Calculated properties

BaAu2Ge2 [I4/mmm] by r2SCAN => V/N 22.9 A^3/atom
Tb2FeCo2 [Cmce] by r2SCAN => V/N 18.0 A^3/atom
tetragonal Zn9Ni2Ba [I41/amd, no. 141] by r²SCAN+rVV10 => V/N 15.5 A^3/atom
orthorhombic Hf2RbSe6 [Immm, no. 71] by r2SCAN => V/N 25.7 A^3/atom
Cu3AsS4 [P-43m] by r2SCAN => V/N 18.2 A^3/atom; vs experiment: Cu3AsS4 (Pmn21): volume = 18.27 Å³/atom (diffraction)
CsHg(NO3)Cl2 [P63/mmc] by r²SCAN+rVV10 => V/N 20.7 A^3/atom
Rh3AuZn4 [Pmmm] by r2SCAN => V/N 13.8 A^3/atom
tetragonal Sr5Si3 [I4/mcm, no. 140] by r2SCAN => V/N 32.4 A^3/atom; vs experiment: volume = 32.17 Å³/atom (298 K, diffraction)
tetragonal Au4Pd4Zr [I4/mmm, no. 139] by r2SCAN => V/N 16.6 A^3/atom
rhombohedral Hf7Ba2O16 [R-3, no. 148] by HSE06 => V/N 12.9 A^3/atom
alpha-GaLiO2 by HSE06 => V/N 8.8 A^3/atom; vs experiment: GaLiO2 (Pna21): volume = 10.75 Å³/atom (diffraction)
triclinic Ni3Fe2(SeO3)6·2H2O [P-1, no. 2] by r²SCAN+U+rVV10 => V/N 11.8 A^3/atom